First-principles data

RbPb2Br5 (space group I4/mcm, tetragonal) by r2SCAN -> cohesive energy 2.95 eV per atom
CdI2-type GeI2 (space group P-3m1) by vdW-DF3-opt2 -> calculated minimum direct band gap 1.86 eV [expt.: band gap 2.59 eV (optical measurement)]